Simulation summary

| Compound | Space group | System | Theory | Remark | Result | experiment |
|---|---|---|---|---|---|---|
| calcium gold tin nitride (Ca4AuSnN2) | Amm2 | (110) surface plane, 4.3 Å film | PBEsol | - | theoretical energy gap 0.00 eV | - |
| In2BAs3 | P3m1 | neutral arsenic vacancy (site 1 of 6), 48-atom cell | r²SCAN | - | theoretical HOMO-LUMO gap 0.000 eV | - |
| Au-Cu compound Au5Cu | P4/mmm | (110) surface plane, 8.1 Å film | r2SCAN+SOC | - | work function Φ 5.03 eV | - |
| Ni-Cu-Zn compound NiCu7Zn4 | P-1 | neutral copper vacancy (next to 6 Cu and 6 Zn), 24-atom cell | AM05 | - | electronic DOS in a window of about ±0.4 eV centered on the Fermi energy 0.341 states/eV per atom | - |
| MnFe | R-3m | - | r2SCAN-L | - | magnetization M 1.53 μ_B/atom | - |
| Sn2Si6C7Ge | R3m | neutral Sn vacancy (site 1 of 2), 48-atom cell | HSEsol | - | electronic DOS in a window of about ±0.4 eV centered on the Fermi energy 0.120 states/eV per atom | - |
| AlGa3P3Sb | R3m | (11-20) surface plane, 7.9 Å film | sX-LDA | doubtful: it includes the strain energy of another functional's geometry | surface formation energy 0.78 J m-2 | - |
| AlBa2SiP | P21/m | (010) surface plane, 17.3 Å film | HSE12 | - | electron affinity (EA) 2.48 eV | - |
| Hf2Mo3Cr | R-3m | neutral Mo vacancy, 24-atom cell | TASK | - | electronic DOS in a window of about ±0.4 eV centered on the Fermi energy 0.751 states/eV per atom | - |
| silver aluminum oxide (AgAlO2) | Pna21 | indium-on-silver substitution, 1 in 8 | HSE06 | - | theoretical largest gap near EF 1.769 eV; theoretical HOMO-LUMO gap 1.769 eV | undoped AgAlO2 (Pna21): band gap 2.83 eV |
| AlGa2Ta8GeC4 | Imm2 | - | PBEsol | - | volume per atom 14.0 Å^3/atom | - |
| KP2BiS6 | P21 | bromine-on-sulfur substitution (site 2 of 6), 1 in 24 | r²SCAN | - | total spin moment ms of the cell 1 μ_B; largest on-site spin moment 0.209 μ_B | - |
| Mo-Mg-Al compound Mo8MgAl39 | C2 | - | HSE03 | - | electronic DOS in a window of about ±0.4 eV centered on the Fermi energy 0.160 states/eV per atom | - |
| Ti5CN4 | I4/mmm | neutral carbon vacancy, 50-atom cell | r2SCAN+rVV10 | - | electronic DOS in a window of about ±0.4 eV centered on the Fermi energy 0.390 states/eV per atom | - |
| nickel antimonide (Ni3Sb) | Pm-3n | neutral antimony-on-nickel antisite, 32-atom cell | WC | - | electronic DOS in a window of about ±0.4 eV centered on the Fermi energy 0.867 states/eV per atom | - |
| ScSbSe | P4/nmm | (110) surface plane, 10.7 Å film | HSE06 | doubtful | work function Φ 3.57 eV | - |